When ε-Ti2N (P42/mnm) is calculated with r2SCAN, the ρ is 4.95 g/cm3, the E_compound − E_competing phases is -52 meV/atom, the atomization energy per atom is 6.18 eV/atom and the Fermi-level density of states is 0.45 per eV per atom. In experiments on it, the density is 4.913 g/cm³ (X-ray density). We ran PBE, unrelaxed on orthorhombic Cl4MgMn (Fdd2) and found that its PBE average altermagnetic splitting is 0.092 eV, its maximal altermagnetic spin-splitting energy at the GGA-PBE level is 0.42 eV and its maximum local magnetic moment (PBE) is 4.34 μ_B. We ran optB86b-vdW on rhombohedral Pa (R-3m) and found that its V/N is 25 A^3/atom. As measured, Pa (I4/mmm) has a volume of 24.94 Å³/atom (diffraction). We ran PBE on NpRu (Pm-3m) and found that its ρ is 14.68 g/cm3, its E_compound − E_competing phases is 79 meV/atom, its atomization energy per atom is 5.95 eV/atom and its Fermi-level density of states is 1.59 per eV per atom. We ran r2SCAN on tetragonal N2Nb2Ni (I4/mmm) and found that its ρ is 8.30 g/cm3, its E_compound − E_competing phases is 153 meV/atom, its atomization energy per atom is 6.33 eV/atom and its Fermi-level density of states is 0.41 per eV per atom. We ran r2SCAN on CsScI3 (P63/mmc) and found that its ρ is 4.50 g/cm3, its E_compound − E_competing phases is 0 meV/atom, its atomization energy per atom is 3.23 eV/atom and its Fermi-level density of states is 0.42 per eV per atom. When Tm2OsIr3B4 (C2) is calculated with PBE, the V/N is 15 A^3/atom. We ran HSEsol on cubic CsI2Tl (Fm-3m) and found that its calculated E_gap is 3.5 eV. When trigonal Ca2Cl3MnP (P3m1) is calculated with r2SCAN+rVV10, the maximum local moment m_max is 3.84 μ_B, the magnetization is 0.00 T and the energy of the lowest non-ferromagnetic order relative to the ferromagnetic state is -401 meV per magnetic atom. We ran PBE on orthorhombic Li2O5Si2 (Ccc2) and found that its V/N is 12 A^3/atom. In experiments on it, the volume is 11.23 Å³/atom (293 K, diffraction). We ran a fit to the RPA's screening (on r2SCAN's bands) on plumboselite (O5Pb3Se) (Cmc2_1) and found that its inverse screening length is 1.26 Å⁻¹. When monoclinic AuCsO8Se2 (C2/m) is calculated with r2SCAN, the formation energy from the elements is -0.8 eV/atom.